compound; space group; system; theory; remark; result; measured
MoO2 (molybdenum dioxide); -; nanosheet; DFT-PBEsol; -; "mean nearest-neighbour (NN) spacing 2.020 Å; z_max − z_min of the atomic positions 2.434 Å; cell parameter a 2.793 Å; avg. NN distance at the O site (3 neighbors) 2.020 Å"; -
trigonal TaSiGe2; No. 156; -; MACE-MPA-0 (machine-learned potential); doubtful: it relaxed to a cell whose proportions differ from the given one's by over 8%; formation enthalpy 0.5 eV per atom; -
MgZnGe2O6; R3; +2.4% uniaxial strain along [11-20]; DFT (LDA); -; calculated smallest valence-to-conduction band gap at the same k-point 2.887 eV; -
cubic LaB6 (lanthanum hexaboride); No. 221; -; DFT (LDA); -; D(E) averaged from about 0.2 eV below to about 0.2 eV above EF 0.115 states/eV per atom; -
trigonal SnReS3Se; No. 156; -; PBE+D3(BJ); -; volume per atom 20 A^3/atom; -
Ba3ZrHf2O9; P4/mmm; +3% uniaxial strain along [001]; PET-MAD-S 1.6+D3(BJ) (machine-learned potential); -; volume per atom 15 A^3/atom; -
orthorhombic BaCl2; Pnma; -; DFT-PBEsol; -; volume per atom 28 A^3/atom; volume 29.24 Å³/atom (diffraction)
β′-AgZn; Pm-3m; -; DFT-PBEsol; -; volume per atom 15 A^3/atom; volume 15.72 Å³/atom (diffraction)
orthorhombic HfSnSi2O8; No. 71; -; LAK; -; volume per atom 10 A^3/atom; -
monoclinic W2MoSi6; No. 12; (010) plane strained biaxially by +0.5%; rev-vdW-DF2; -; D(E) averaged from about 0.2 eV below to about 0.2 eV above EF 0.089 states/eV per atom; -
Sr2CuTeO6; I4/m; +2.4% biaxial strain in the (001) plane; MACE-MPA-0 (machine-learned potential); -; volume per atom 13 A^3/atom; unstrained Sr2CuTeO6 (I4/m): volume 12.49 Å³/atom (diffraction)
monoclinic Ti2NbVN4; No. 12; (100)-plane biaxial strain: +1.6%, cell clamped out of plane; GFN1-xTB (tight binding); -; "strain-induced change in total energy 7.479 meV atom⁻¹; mean in-plane stress σ∥ (positive = tensile) 8.343 GPa"; -